Simulation summary

Formula  Space group  System  Functional  Remark  Result  observed
ordered In0.5Al0.5P  #115  -  PBE0@PBE  -  theoretical band gap 2.90 eV  In0.5Al0.5P (alloy, F-43m): smallest direct gap 2.69 eV (film, 5 K)
InAs  -  +2% biaxial strain in the (110) plane  GFN1-xTB (tight binding)  -  volume 28.7 Å3/atom  unstrained InAs (F-43m): volume 27.79 Å³/atom (diffraction)
SnSSe  -  isolated sheet  PBE  -  hole conductivity effective mass (directional harmonic mean) 0.379 m0  -
Mn  Im-3m  -  r2SCAN  -  DOS within ~0.2 eV of E_F 1.864 states/eV per atom; mean Fermi speed 2.407 10⁵ m/s; spin polarization near the Fermi level 78.46 %; maximum site-projected spin moment 1.181 Bohr magnetons  Mn (α-Mn, I-43m): ordered moment 1.9 μB (for Mn, first of four inequivalent Mn sites)
WC-type VN  P-6m2  -  PET-OMAD-S (machine-learned potential)  -  bulk elastic modulus 310 GPa  VN (B1, Fm-3m): bulk modulus 268 GPa (film on MgO substrate, may not reflect bulk value)
FeCr2S4  #227  at 5 GPa  PBE  -  cell length a 9.715 Å; crystal density 4.174 g/cm3; nearest-neighbor distance averaged over all atoms 2.263 Å  FeCr2S4 (daubréelite, Fd-3m) at ambient pressure: density 3.81 g/cm³ (measured density, natural mineral); FeCr2S4 (spinel, Fd-3m) at ambient pressure: a = 9.998 Å
BaAl2SnO6  P4/mmm  -  PBEsol  doubtful: it includes the strain energy of another functional's geometry  formation enthalpy -2.33 eV per atom  -
ScGe2SbTe5  #156  +3% shear strain between [1-100] and [0001]  GLLB-SC  -  theoretical minimum direct band gap 0.781 eV  -
In4GaAlAs6  #8  -  PET-MAD-S 1.6 (machine-learned potential)  without LO-TO splitting  highest-frequency Γ mode without LO–TO splitting 338 cm-1  -
ZrS2  -  sheet, +2% biaxial strain in its plane  r2SCAN  -  frequency of the lowest Γ-point optical mode (negative values denote imaginary frequencies) 148.4 cm-1  -
ordered In0.5Ga0.5P  #156  +2.4% biaxial strain in the (0001) plane, other dimensions held  r2SCAN  without LO-TO splitting  highest-frequency Γ mode without LO–TO splitting 343 cm-1  unstrained In0.5Ga0.5P (alloy, F-43m): highest zone-centre phonon 372 cm⁻¹ (infrared transmission)
Al4Zr2C5  #166  -1.5% biaxial strain in the (0001) plane  r2SCAN  -  volume 11.7 Å3/atom  unstrained Al4Zr2C5 (R3m): volume 11.86 Å³/atom (diffraction)
ordered W0.5Mo0.5S2  #6  -  LDA  -  DOS within ~0.4 eV of E_F 0.318 states/eV per atom  -
Ti4TaNb2Al9  Pmmm  +1% biaxial strain in the (010) plane  LDA  -  maximum first-shell Ti–neighbour separation r_max 2.839 Å; strain perpendicular to the (010) plane -0.557 %  -
Ti2GeO6  C2  -  MACE-MPA-0 (machine-learned potential)  -  bulk elastic modulus 19 GPa  -
TiTaSiGe  #47  +2.25% biaxial strain in the (001) plane  WC  -  DOS within ~0.2 eV of E_F 0.491 states/eV per atom  -
BaHfPCl  #160  -  PW91  -  DOS within ~0.2 eV of E_F 0.288 states/eV per atom; mean Fermi speed 2.570 10⁵ m/s  -
anti-NiAs-type NbN  -  started as P63/mmc  PBE  -  cell length a 2.983 Å; lattice constant c 5.571 Å; crystal density 8.269 g/cm3; nearest-neighbor distance averaged over all atoms 2.215 Å; shortest interatomic distance involving Nb 2.215 Å  a = 2.968, c = 5.548 Å (hexagonal); NbN (hexagonal): density 8.43 g/cm³
ordered Sn0.5Si0.5O2  #20  -  revPBE+D3(BJ)  -  effective mass of electrons 0.61 m0  -
PI3  -  sheet  LDA  -  E_vac − E_CBM 3.98 eV  -
ordered Sn0.5Si0.5C  #115  -0.5% biaxial strain in the (100) plane  PBEsol  -  volume 12.8 Å3/atom  -
PtAsF  -  isolated sheet, +1.5% uniaxial strain in its plane, at right angles to a shortest lattice vector  PET-OMat-S (machine-learned potential)  -  strain energy 0.819 meV per atom; in-plane uniaxial stress (+ tensile, − compressive) 0.521 N/m  -
ordered Sn0.25Si0.75O2  #5  +1% uniaxial strain along [001], other dimensions held  LDA  -  theoretical minimum direct band gap 3.486 eV  -
WS2  #194  -0.8% biaxial strain in the (0001) plane  PBE+D3(BJ)  without LO-TO splitting  highest-frequency Γ mode without LO–TO splitting 442 cm-1  WS2 (P63/mmc): highest zone-centre phonon 438 cm⁻¹ (at 300 K, by infrared reflectance, on a pressed pellet)
CsMoF3  #221  -  PBE  doubtful: it includes the strain energy of another functional's geometry  formation enthalpy -1.74 eV per atom  -
La4Zr3O12  R-3  -1.6% biaxial strain in the (10-10) plane  PBE  -  volume 13.8 Å3/atom  -
Fe4Co3Pt  #123  -  PET-OMat-S (machine-learned potential)  without LO-TO splitting  highest-frequency Γ mode without LO–TO splitting 276 cm-1  -
InSb  -  -  PBEsol  -  volume 34.7 Å3/atom  volume 33.98 Å³/atom (diffraction)
ordered Sr0.5Ca0.5SnO3  #225  at 2.5 GPa  rigid-ion Morse (force field)  -  volume 13.0 Å3/atom  -
PdAgAl4  #123  -  SCAN  doubtful: it includes the strain energy of another functional's geometry  formation enthalpy -0.26 eV per atom  -
ordered InSe0.5S0.5  #156  at 1.5 GPa  PBE+D3(BJ)  -  volumetric strain -4.462 %  -
YSc3Al4N8  #166  -  rev-vdW-DF2  doubtful: it includes the strain energy of another functional's geometry  formation enthalpy -1.66 eV per atom  -